C28H24N6 (P-1) was studied in r2SCAN + SOC, where its r2SCAN+SOC band gap equals 3.17 eV. Within r2SCAN + SOC, CeAc2UO8 (P2/m) is found to have a r2SCAN+SOC band gap of 1.69 eV. Within r2SCAN + SOC, RbKGeSe3 (P-1) is found to have a r2SCAN+SOC band gap of 1.91 eV. Li2GeTeO6 (R3) was studied in r2SCAN + SOC, where its r2SCAN+SOC band gap equals 4.11 eV. Measurements on Li2GeTeO6 (R3) find a band gap of 4.65 eV (powder, diffuse reflectance). Li3GeF7 (Cm) was studied in r2SCAN + SOC, where its r2SCAN+SOC band gap equals 6.53 eV. Within r2SCAN + SOC, CaAs2O6 (P63/mcm) is found to have a r2SCAN+SOC band gap of 4.43 eV. C13H13BrN2O3 (P-1) was studied in r2SCAN + SOC, where its r2SCAN+SOC band gap equals 4.14 eV. Within r2SCAN + SOC, Ac2H2SeS (P-3m1) is found to have a r2SCAN+SOC band gap of 2.85 eV. Within r2SCAN + SOC, (C2H6OS)(CH2Cl2) (P-1) is found to have a r2SCAN+SOC band gap of 4.07 eV. RhF3 (Pnma) was studied in r2SCAN + SOC, where its r2SCAN+SOC band gap equals 1.22 eV. La9AlGe3S21 (R3) was studied in r2SCAN + SOC, where its r2SCAN+SOC band gap equals 2.33 eV. Within r2SCAN + SOC, BaCd3Br8 (R-3m) is found to have a r2SCAN+SOC band gap of 3.04 eV. Within r2SCAN + SOC, HgPdSe2 (C2/m) is found to have a r2SCAN+SOC band gap of 0.61 eV. Within r2SCAN + SOC, Cs3Pb2F7 (I4/mmm) is found to have a r2SCAN+SOC band gap of 2.64 eV. Rb2Cd(CO3)2 (R-3m) was studied in r2SCAN + SOC, where its r2SCAN+SOC band gap equals 3.39 eV. NaAg2YF6 (C2/m) was studied in r2SCAN + SOC, where its r2SCAN+SOC band gap equals 2.76 eV.